## Mg2AlSbN4 (No. 31), +1.5% uniaxial strain along [001], other dimensions held
HSE06 results
calculated band gap: 3.0 eV

## C20H10N4O2 (No. 2), at 2 GPa
PET-OMat-S+D3(BJ) (machine-learned potential) results
average volume per atom: 9 Å3/atom
observed: C20H10N4O2 (P-1) at ambient pressure: volume 10.30 Å³/atom (296 K, diffraction)

## ordered Sr0.25Ca0.75Po (No. 221)
PBEsol results
remark: without LO-TO splitting
highest-frequency Γ mode without LO–TO splitting: 143 cm^-1

## tellurium(I) iodide (TeI) (No. 2)
rev-vdW-DF2 results
remark: doubtful: it relaxed to a cell whose proportions differ from the given one's by over 8%
average volume per atom: 39 Å3/atom
observed: TeI (C2/m): volume 37.97 Å³/atom (diffraction)

## W5Mn3 (I4/mmm)
r2SCAN results
mean density of states in a window of roughly ±0.2 eV centred on EF: 0.767 states/eV per atom
spin polarisation in the vicinity of the Fermi level: 51.87 %
highest spin magnetic moment among all atomic sites: 2.785 μ_B

## Cs5CuO2Te (No. 123)
SevenNet-0 (machine-learned potential) results
GH: 7.13 GPa
Hill-averaged Young's modulus: 18.76 GPa
elastic constant C11: 28.34 GPa
elastic constant C12: 8.25 GPa
elastic constant C13: 11.87 GPa
elastic constant C33: 32.53 GPa

## Ru3CoAl4 (No. 139), +0.5% biaxial strain in the (110) plane
r2SCAN results
mean density of states in a window of roughly ±0.2 eV centred on EF: 0.607 states/eV per atom
strain-induced change in total energy: 0.714 meV/atom
mean in-plane stress (negative in compression): 1.915 GPa

## RbMnBi (No. 129)
rev-vdW-DF2 results
unit cell dimension a: 4.729 Å
lattice constant c: 8.625 Å
density: 6.015 g/cm3
mean nearest-neighbour distance: 3.106 Å
observed: a = 4.785 Å (powder, 4.2 K, neutron diffraction)

## RbFeI3 (No. 194), spins parallel
HSE12s results
highest spin magnetic moment among all atomic sites: 3.645 μ_B

## V3Ti2Se7Te3 (P3m1)
r²SCAN+rVV10 results
average volume per atom: 23 Å3/atom

## KBi2NbO6 (R3)
MACE-MPA-0 (machine-learned potential) results
GH: 21.16 GPa
Hill-averaged Young's modulus: 57.57 GPa
elastic constant C11: 119.4 GPa
elastic constant C12: 88.24 GPa
elastic constant C13: 37.42 GPa
elastic constant C33: 85.63 GPa

## AgPbSeF (No. 129)
r2SCAN results
average volume per atom: 20 Å3/atom

## TiPdS2 (No. 187)
MACE-MPA-0 (machine-learned potential) results
lowest Γ-point phonon frequency excluding acoustic modes (imaginary reported as negative): 85.03 cm^-1

## Fe2Co3Ga (No. 164), +1% biaxial strain in the (0001) plane
PBEsol results
magnetic moment: 1.6 μB/atom

## Al4NP2As (No. 25)
LDA results
remark: doubtful
conduction-band effective mass: 0.27 m_0

## Ti2MnIn (No. 123), at 8 GPa
HSE06 results
mean density of states in a window of roughly ±0.2 eV centred on EF: 0.223 states/eV per atom
⟨vF⟩: 4.076 10⁵ m/s